r2SCAN meta-GGA gives KCeBe$_2$H$_8$ (potassium cerium beryllium hydride) (R$\bar{3}$m) a hull distance of 0.0 meV/atom, a cohesive energy E$_c$ of 2.99 eV atom⁻¹ and a crystal density of 2.56 g/cc.

r2SCAN meta-GGA predicts that the Zr-Au-Zn compound ZrAu$_2$Zn$_3$ (P6/mmm) has a shear elastic modulus of 58.0 GPa, a modulus of elasticity of 153 GPa, a ν of 0.31, a crystal density of 11.2 g/cc, a bulk modulus of 137 GPa and a Ranganathan–Ostoja-Starzewski anisotropy index of 0.14.

HSE06 hybrid DFT gives Br3 H1 K1 (P2$_1$/c) a computed band-gap energy of 0.09 eV.

r2SCAN+rVV10 gives CdAlCl$_4$ (cadmium aluminum chloride) (P$\bar{1}$) a CBM effective mass of 0.85 mₑ.

r2SCAN shifted to the HSE06 gap gives La$_2$CuInSe$_5$ (lanthanum copper indium selenide) (Pnma) a refractive index extrapolated to infinite wavelength of 3.00, an optical permittivity ε$_{opt}$ of 9.02, a refractive index at a wavelength of 589 nm of 3.41, a zero-frequency electronic birefringence Δn(0) of 0.062, a double refraction for 589 nm light of 0.125 and a direct-transition absorption onset at α = 1 × 10⁴ cm⁻¹ of 1.55 eV.

r2SCAN meta-GGA gives Sb3 Si1 Zr5 (P6$_3$/mcm) an orbital-resolved DOS at E$_F$ for Zr 4d (eV⁻¹ per Zr atom) of 0.62, an orbital-resolved DOS at E$_F$ for Si 3p (eV⁻¹ per Si atom) of 0.097, an orbital-resolved DOS at E$_F$ for Sb 5s (eV⁻¹ per Sb atom) of 0.011 and an orbital-resolved DOS at E$_F$ for Sb 5p (eV⁻¹ per Sb atom) of 0.091.

r2SCAN meta-GGA predicts that CaGa$_2$Se$_4$ (calcium selenogallate) (Fddd) has a volume per atom of 25.5 Å^3/atom. As measured, CaGa2Se4 (Fddd) has a volume of 25.00 Å³/atom (diffraction).

r2SCAN+rVV10 shifted to the HSE06 gap gives Cl2 F4 Li1 Ru1 (P$\bar{4}$2$_1$m) a refractive index extrapolated to infinite wavelength of 2.15, an optical permittivity ε$_{opt}$ of 4.62, a refractive index at a wavelength of 589 nm of 2.59, a zero-frequency electronic birefringence Δn(0) of 0.032, a double refraction for 589 nm light of 0.255 and a direct-transition absorption onset at α = 1 × 10⁴ cm⁻¹ of 2.21 eV.